Task: estimate the HSE result for BiZn2Mn2GaTe4 in Pmn21.
Answer: calculated direct gap E_g^dir 1.44 eV

Task: estimate the r2SCAN+rVV10 result for AgRuS3 in R-3c.
Answer: calculated direct gap E_g^dir 0.27 eV

Task: estimate the r2SCAN+U result for Co2IrO4 in C2/m, No. 12.
Answer: calculated direct gap E_g^dir 0.22 eV

Task: estimate the HSE result for FeIn2Te4 in P-3m1, No. 164.
Answer: calculated direct gap E_g^dir 0.97 eV

Task: estimate the GGA-PBEsol result for MgZn3S4 in C2, No. 5.
Answer: calculated direct gap E_g^dir 1.84 eV
Experimentally, Zn0.75Mg0.25S (alloy, P63mc) has a band gap of 3.95 eV (film, 300 K, optical transmission).

Q: What does HSE give for CaPbSb2O8 in P-1, No. 2?
A: The calculated direct gap E_g^dir is 2.09 eV.

Task: estimate the HSE result for Mn2InGaAl2Te6Se2 in Pm, No. 6.
Answer: calculated direct gap E_g^dir 1.23 eV

Task: estimate the HSE result for Mg3VO4 in P2/m, No. 10.
Answer: calculated direct gap E_g^dir 3.37 eV, density ρ 4.13 g/cm³ and energy relative to the most stable decomposition products -2 meV atom⁻¹

Task: estimate the HSE result for FrK2As in P-3m1.
Answer: calculated direct gap E_g^dir 0.59 eV

Q: What does HSE give for Rb3PdO2 in P4_12_12, No. 92?
A: The calculated direct gap E_g^dir is 1.79 eV.

Task: estimate the HSE result for Mg6Bi3As in P-3m1.
Answer: calculated direct gap E_g^dir 0.54 eV

Q: What does HSE give for Ca2ZnO3 in Cmc2_1, No. 36?
A: The calculated direct gap E_g^dir is 4.20 eV.

Q: What does HSE give for TlFeO(CO3) in Pnma, No. 62?
A: The calculated direct gap E_g^dir is 2.60 eV and the density ρ is 5.97 g/cm³.

Task: estimate the HSE result for pyrochlore Sc2Si2O7 in Fd-3m.
Answer: calculated direct gap E_g^dir 5.75 eV

Task: estimate the HSE result for La3Ni2O7 in Cmcm.
Answer: calculated direct gap E_g^dir 1.99 eV, density ρ 7.11 g/cm³ and energy relative to the most stable decomposition products 14 meV atom⁻¹

Q: What does HSE give for CeTh2P2N2 in R-3m, No. 166?
A: The calculated direct gap E_g^dir is 1.68 eV.

Task: estimate the r²SCAN result for HfWO4 in P-1, No. 2.
Answer: calculated direct gap E_g^dir 1.02 eV

Task: estimate the HSE result for CaNiScO4 in P2/c, No. 13.
Answer: calculated direct gap E_g^dir 3.18 eV and density ρ 3.91 g/cm³

Task: estimate the r2SCAN+rVV10 result for Cu2RuS3 in Pca2_1, No. 29.
Answer: calculated direct gap E_g^dir 0.84 eV

Task: estimate the HSE result for CdZn2TeSe2 in Cc, No. 9.
Answer: calculated direct gap E_g^dir 1.89 eV

Q: What does HSE give for vanadium(IV) selenide in Pa-3, No. 205?
A: The calculated direct gap E_g^dir is 1.67 eV.

Q: What does HSE give for Cs4WS5 in P2_13, No. 198?
A: The calculated direct gap E_g^dir is 1.53 eV and the calculated band gap with SOC is 1.47 eV.

Task: estimate the HSE result for monoclinic chromous sulfide.
Answer: calculated direct gap E_g^dir 1.86 eV

Q: What does r²SCAN give for Lu2ZnO4 in Fd-3m, No. 227?
A: The calculated direct gap E_g^dir is 2.84 eV.

Task: estimate the HSE result for indium oxide fluoride in Fddd, No. 70.
Answer: calculated direct gap E_g^dir 3.11 eV

Q: What does r2SCAN+rVV10 give for ScInHfS5 in P-1, No. 2?
A: The calculated direct gap E_g^dir is 1.56 eV.

Task: estimate the HSE result for Be2AlO2N in R3m, No. 160.
Answer: calculated direct gap E_g^dir 6.84 eV

Task: estimate the r2SCAN+rVV10 result for Cu5AlO3S in P-1.
Answer: calculated direct gap E_g^dir 0.40 eV

Q: What does HSE give for MgHfF6 in Fm-3m, No. 225?
A: The calculated direct gap E_g^dir is 9.73 eV.

Task: estimate the r2SCANh result for VO(PO4) in Cmcm.
Answer: calculated direct gap E_g^dir 1.56 eV, density ρ 3.02 g/cm³ and energy relative to the most stable decomposition products 88 meV atom⁻¹

Task: estimate the HSE result for rhombohedral BiAlO3 in R3c.
Answer: calculated direct gap E_g^dir 4.01 eV

Q: What does HSE give for indium orthovanadate in I4_1/amd, No. 141?
A: The calculated direct gap E_g^dir is 4.16 eV.